Calculated properties

rutile titanium dioxide [#136], P = 3 GPa by PET-OMat-S (machine-learned potential) -> volume 11 Å³ per atom [measured: TiO2 (P42/mnm) at ambient pressure: volume = 10.41 Å³/atom (diffraction)]
ZrN [Fm-3m], on the lattice of TiN by SevenNet-l3i5 (machine-learned potential) -> shear modulus (Hill average) 221.3 GPa, Young's modulus (Hill average) 601.9 GPa, elastic constant C11 1495 GPa, elastic constant C12 326.4 GPa, elastic constant C44 99.67 GPa, Poisson's ratio (Hill average) 0.360 [measured: unstrained ZrN (fcc, Fm-3m): Young's modulus = 510 GPa; unstrained ZrN (rock salt, Fm-3m): shear modulus = 153 GPa (average shear modulus)]
SiMoN2 [#166] by DFT (PBEsol) -> density of states within about 0.2 eV of the Fermi level 0.320 states/eV per atom, mean Fermi velocity 5.691 10⁵ m/s
spinel tin nitride, P = 6 GPa by PBE0@PBE -> calculated smallest direct gap 2.556 eV [measured: Sn3N4 (Fd-3m) at ambient pressure: band gap = 1.6 eV (powder, soft X-ray absorption and emission spectroscopy)]
dhcp palladium [#194], initial symmetry P63/mmc by PW91 -> volume 15 Å³ per atom [measured: Pd (Fm-3m): volume = 14.75 Å³/atom (diffraction)]
Pb2SiGeO8 [Pm] by DFT (PBE) -> density 7.641 g/cm³, mean distance to the nearest neighbour 1.944 Å, lattice constant a 4.618 Å, lattice constant b 3.112 Å, lattice constant c 9.725 Å, β of the conventional cell 90.52 °
Pt2Ru3 [#139], +1.6% biaxial strain parallel to (001) by DFT (PBE) -> density of states within about 0.2 eV of the Fermi level 1.204 states/eV per atom, energy relative to the unstrained cell 10.01 meV/atom, mean in-plane stress, positive in tension 6.740 GPa
CsAuLiCl3 [Ama2] by DFT (PBE) -> density 3.904 g/cm³, mean distance to the nearest neighbour 2.538 Å, lattice constant a 5.782 Å, lattice constant b 13.10 Å, lattice constant c 9.954 Å, mean distance from the Li site to its 2 nearest neighbours 2.368 Å
MgZnW2O8 [P2] by DFT (PBE) -> volume 11 Å³ per atom
CaPd5 [#191], +1.6% equibiaxial strain in (0001), other strain components zero by DFT (r2SCAN) -> density of states within about 0.2 eV of the Fermi level 0.864 states/eV per atom, energy relative to the unstrained cell 7.529 meV/atom, mean in-plane stress, positive in tension 4.005 GPa
AgCo2Ni [Pmm2] by DFT (PBE) -> net moment 1.0 μB per atom
Ca2ZnAs2 [#139] by DFT (PBEsol) -> density 3.591 g/cm³, mean distance to the nearest neighbour 2.534 Å, lattice constant a 4.221 Å, lattice constant c 15.33 Å, mean distance from the As site to its first shell of neighbours 2.278 Å